Computed values

compound & symmetry & case & theory & remark & result & experimental value \\
\hline
tetragonal WSi$_{2}$ & I4/mmm & (001) facet, thickness t = 15.7 Å & rev-vdW-DF2 & doubtful: it includes the strain energy of another functional's geometry & specific surface energy 2.73 J/m2 & - \\
WZ InP & - & (10$\bar{1}$0) facet, thickness t = 7.1 Å & PBE & - & electron affinity 3.84 eV & InP (F-43m): electron affinity 4.4 eV (approximate value) \\
BeCd$_{3}$Zn$_{2}$S$_{6}$ & P3m1 & Ag on the Cd site (site 1 of 3), site fraction 1/9 & PBEsol & - & calculated widest band gap in the vicinity of the Fermi level 1.281 eV; calculated energy gap between occupied and unoccupied states 0.000 eV & - \\
ferroelectric LiTaO$_{3}$ & R3c & Pb on the Li site, site fraction 1/8 & PBEsol & - & energy of substitution 4.56 eV & - \\
Cd$_{2}$ZnS$_{3}$ & P3m1 & - & MACE-MPA-0 (machine-learned potential) & - & volume 24.2 Å^3/atom & - \\
Cd2ZnS2Se & Imm2 & (010) surface, 18.2 Å film & PBE & doubtful: it includes the strain energy of another functional's geometry & specific surface energy 0.36 J/m2 & - \\
TiMoN$_{2}$ & P$\bar{6}$m2 & neutral Ti monovacancy, 36-atom cell, chemical potentials of the pure elements & PBE & - & ΔE$_{f}$ 2.35 eV & - \\
4H-Ge & - & (0001) facet, film thickness: 13.1 Å, termination: H & PET-MAD-S 1.6+D3(BJ) (machine-learned potential) & - & surface energy γ relative to the bulk crystal and gas-phase H$_{2}$ 0.450 J/m2 & - \\
NbWTeS$_{3}$ & - & sheet & PBE & doubtful & density of states within about 0.4 eV of the Fermi energy 0.506 states/eV per atom & - \\
HFeSe$_{2}$ & Pnnm & (010) facet, thickness t = 5.9 Å & PBE & doubtful & magnetization M 0.60 μB/atom & - \\
cubic AlN & F$\bar{4}$3m & - & PBEsol & - & static relative permittivity 8.4 & AlN (F-43m): static permittivity 8.07 (film, from the ellipsometric dielectric function) \\
In5GaTeSe5 & - & sheet & PBE+rVV10L & doubtful & electron affinity 4.18 eV & - \\
GaInAsSb & Pmm2 & neutral Ga monovacancy, 32-site supercell & PBEsol & - & average outward breathing displacement of the defect's nearest neighbours -0.347 angstrom; largest host-atom relaxation distance 0.521 angstrom & - \\
HfSSe & - & sheet & LAK & - & electron affinity 4.88 eV & - \\
wurtzite MgTe & - & (10$\bar{1}$0) facet, thickness t = 7.9 Å & r2SCAN & - & E$_{vac}$ − E$_{VBM}$ 6.15 eV & - \\
InAlPAs & R3m & neutral As interstitial, 32-atom cell & r2SCAN+D3(BJ)-ATM & doubtful & M$_{tot}$ per cell 0.104 μ_B; largest single-site spin moment (m$_{max}$) 0.023 μ_B & - \\
SnGe$_{3}$Se$_{2}$Te$_{2}$ & Pm & - & SevenNet-l3i5 (machine-learned potential) & - & ΔH$_{f}$ -0.20 eV atom⁻¹ & - \\
NaAlGe & P4/nmm & (100) facet, thickness t = 8.3 Å & r2SCAN & - & E$_{vac}$ − E$_{VBM}$ 3.32 eV & - \\
MnFePdNi2Pt3 & Amm2 & - & LAK & doubtful: it includes the strain energy of another functional's geometry & mixing enthalpy with respect to Amm2 MnFePdNi$_{5}$ and Amm2 MnFePdPt$_{5}$ -74.03 meV/atom & - \\
Ca$_{2}$PI & R$\bar{3}$m & (11$\bar{2}$0) facet, thickness t = 17.2 Å & AM05 & - & E$_{vac}$ − E$_{VBM}$ 3.37 eV & - \\
SnSiO$_{4}$ & Cmmm & neutral O monovacancy (4-fold site), 24-atom cell, chemical potentials of the pure elements & r2SCAN+D3(BJ) & doubtful: it includes the strain energy of another functional's geometry & ΔE$_{f}$ 4.21 eV & - \\
CuPt-ordered InGaSb2 & R3m & (11-20) surface, 11.4 Å film & PBE & - & mean nearest-neighbour distance 2.727 angstrom; vertical distance between the film's topmost and bottommost nuclei 9.902 angstrom; minimum nearest-neighbour distance 2.671 angstrom & - \\
In2AlGaSb4 & I-4 & - & PBEsol & - & ΔH$_{f}$ -0.09 eV atom⁻¹ & - \\
Fe3Ge & Pm-3m & - & PBEsol & - & magnetization M 1.59 μB/atom & saturation moment per atom 1.65 μB (cubic L1_2 (ε1), 0 K) \\